Compound & Space group & Theory & Remark & Result & experiment \\
\hline
Fe$_{2}$BP$_{3}$O$_{12}$ & P6$_{3}$/m & r2SCAN+rVV10 & - & volume 11.3 Å³/atom & volume 11.49 Å³/atom (293 K, diffraction) \\
BeTe & F-43m & r2SCAN meta-GGA & of the electrons alone, at long wavelengths & refractive index 2.62; birefringence 0.000 & refractive index 2.65 (at 589 nm) \\
spinel Fe$_{2}$GeO$_{4}$ & - & optB86b-vdW & - & calculated band gap 0.00 eV & optical gap 2.3 eV (spinel, single crystal, approximate, optical absorption edge) \\
cotunnite-type CaH$_{2}$ & Pnma & RPBE & - & volume 12.4 Å³/atom & volume 12.25 Å³/atom (150 K, diffraction) \\